Simulation summary

According to HSE06+D3, tetragonal Ni2LuB2C (I4/mmm) has a mean atomic volume of 10.1 Å3/atom.
According to rVV10, Lu2O3 (Ia-3) has a mean atomic volume of 14.4 Å3/atom. Experimentally, it has a volume of 14.04 Å³/atom (diffraction).
According to rev-vdW-DF2, tetragonal Cs5P5Se12 (P-4) has a mean atomic volume of 32.8 Å3/atom. In experiments on it, the volume is 33.46 Å³/atom (292 K, diffraction).
According to HSE06+D3, orthorhombic rhenium oxide Re2O7 (P2_12_12_1) (remark: D3 may have made this false) has a mean atomic volume of 14.3 Å3/atom. When it is measured, the volume is 14.38 Å³/atom (diffraction).
At the r2SCAN level, chalcopyrite FeAgSe2 shows a mean atomic volume of 24.0 Å3/atom.
At the rev-vdW-DF2 level, AlB2-type UB2 shows a mean atomic volume of 11.0 Å3/atom. As measured, it has a volume of 11.28 Å³/atom (diffraction).
According to optB86b-vdW, hexagonal Ca5P3O12F (P6_3/m) has a mean atomic volume of 12.4 Å3/atom. Measurements on it find a volume of 12.51 Å³/atom (diffraction).
At the r²SCAN+rVV10 level, chalcopyrite InAgTe2 shows a mean atomic volume of 33.5 Å3/atom. In the lab, it shows a volume of 33.02 Å³/atom (diffraction).
According to optB88-vdW, rock-salt KBr (Fm-3m) has a mean atomic volume of 35.3 Å3/atom. Experiment gives it a volume of 35.69 Å³/atom (diffraction).
At the r2SCAN level, tetragonal BiOBr (P4/nmm) shows a mean atomic volume of 21.9 Å3/atom. In the lab, it shows a volume of 20.64 Å³/atom (diffraction).
At the HSE06 level, LaAl (Cmcm) shows a mean atomic volume of 26.6 Å3/atom.
At the BLYP level, zinc-blende CuF shows a mean atomic volume of 15.1 Å3/atom.
According to B3LYP, delafossite PdCoO2 has a mean atomic volume of 10.6 Å3/atom.
At the r²SCAN+D4 level, tetragonal intermetallic Zr2Ga (I4/mcm) shows a mean atomic volume of 20.2 Å3/atom. In experiments on it, the volume is 20.39 Å³/atom (diffraction).
At the vdW-DF3-opt2 level, hexagonal FeGe (P6/mmm) shows a mean atomic volume of 14.1 Å3/atom. Experimentally, FeGe (P213) has a volume of 12.89 Å³/atom (diffraction).
According to PBE, hexagonal TaSi2 has a mean atomic volume of 14.7 Å3/atom. Experimentally, it has a volume of 14.47 Å³/atom (diffraction).
At the vdW-DF-cx level, monoclinic ZnB12O24H10 (P2_1/c) shows a mean atomic volume of 8.9 Å3/atom. In the lab, it shows a volume of 8.94 Å³/atom (296 K, diffraction).
According to PBE+D3, orthorhombic intermetallic YAu3 (Pmmn) has a mean atomic volume of 19.4 Å3/atom.
At the rev-vdW-DF2 level, halite (NaCl) shows a mean atomic volume of 22.2 Å3/atom. When it is measured, the volume is 21.99 Å³/atom (293 K, diffraction).
At the HSE06 level, rock-salt HfN (Fm-3m) shows a mean atomic volume of 11.5 Å3/atom. In experiments on HfN (Fm-3m), the volume is 11.53 Å³/atom (diffraction).
According to BEEF-vdW, beta-AlK3F6 has a mean atomic volume of 16.5 Å3/atom.
According to BLYP, orthorhombic SrN6 (Fddd) has a mean atomic volume of 16.1 Å3/atom.
At the vdW-DF2 level, L12 Rh3Ta (Pm-3m) shows a mean atomic volume of 15.9 Å3/atom. As measured, it has a volume of 14.38 Å³/atom (diffraction).
According to vdW-DF3-opt2, Sb5O7I (P21/c) has a mean atomic volume of 18.9 Å3/atom. When it is measured, the volume is 19.20 Å³/atom (diffraction).
At the r²SCAN-L level, monoclinic sodium barium copper sulfide NaBa2Cu3S5 (C2/m) shows a mean atomic volume of 21.3 Å3/atom. Measurements on it find a volume of 21.35 Å³/atom (293 K, diffraction).
According to B3LYP, 211 MAX phase AlV2C has a mean atomic volume of 11.9 Å3/atom.
According to HSE06, cubic W2ZrO8 (P2_13) has a mean atomic volume of 17.7 Å3/atom. In experiments on it, the volume is 17.44 Å³/atom (diffraction).
At the HSE06 level, monoclinic niobium fluoride NbF5 (C2/m) (remark: it relaxed far from the starting structure) shows a mean atomic volume of 19.2 Å3/atom. Experiment gives NbF5 (C2/m) a volume of 14.72 Å³/atom (diffraction).
According to vdW-DF3-opt2, tetragonal intermetallic HfAg (P4/nmm) has a mean atomic volume of 19.1 Å3/atom.
At the vdW-DF3-opt2 level, orthorhombic KH3Se2O6 (Pbcn) shows a mean atomic volume of 12.8 Å3/atom.
According to r²SCAN-L, defect chalcopyrite Ga2HgS4 has a mean atomic volume of 23.1 Å3/atom. When it is measured, the volume is 22.21 Å³/atom (diffraction).
At the HSE06 level, monoclinic strontium magnesium fluoride SrMgF4 (P2_1) shows a mean atomic volume of 13.4 Å3/atom. Experiment gives it a volume of 13.31 Å³/atom (298 K, diffraction).